First-principles data

Formula & Symmetry & Case & Functional & Result & experimental value \\
\hline
LuAlTa2O8 & Imm2 & - & DFT-PBEsol & B0 209 GPa & - \\
zinc-blende ZnS & F-43m & +3% uniaxial strain along [110] & DFT-HSE06 & calculated band gap 3.3 eV & unstrained ZnS (sphalerite, F-43m): band gap 3.6 eV \\
wurtzite BP & - & - & DFT-PBEsol & static dielectric constant κ 9 & BP (F-43m): static permittivity 11 \\
Y3CuAl3Sn2 & P-62m & - & optB88-vdW & E_f -0.6 eV per atom & - \\
Sr2Ir2GaGe & P4mm & - & optB88-vdW & near-Fermi-level density of states (DOS, window half-width ≈ 0.2 eV) 0.520 states/eV per atom & - \\
Al4CO4 & I-4 & - & TASK & average electron effective mass 0.39 m_e & - \\
TiAu4Ag & C2/m & - & SevenNet-0 (machine-learned potential) & B0 128 GPa & - \\
LaO2 & C2/m & - & BEEF-vdW & cell volume per atom 16 Å^3/atom & - \\
BaSbBiO6 & P312 & - & PET-MAD-S 1.6+D3(BJ) (machine-learned potential) & lowest zone-centre optic mode frequency (negative when imaginary) 91.20 cm-1 & - \\
LaYSe3 & Pnma & - & DFT-PBEsol & lowest zone-centre optic mode frequency (negative when imaginary) 24.87 cm-1; mean clamped-ion dielectric constant 8.440; n_avg (long-wavelength limit, mean over directions) 2.905 & - \\
TaMoAu2 & Cmmm & - & DFT-PBEsol & Poisson's ratio from the Hill-averaged bulk and shear moduli 0.345; polycrystalline longitudinal sound velocity 4.431 km/s; speed of sound (shear waves, polycrystal) 2.156 km/s; θD from elastic constants 284.1 K & - \\
K3RbLi2Bi2 & Pm & - & HISS & direction-averaged hole mass mh (harmonic mean) 1.523 m_e; G_VRH 7.73 GPa; VRH Young's modulus 19.49 GPa; frequency of the highest optical mode at Γ in the computed cell 427.6 cm-1; enthalpy of mixing ΔH_mix from the Cmcm end members Rb2LiBi and K2LiBi 2.231 meV per atom; Poisson's ratio from the Hill-averaged bulk and shear moduli 0.260 & - \\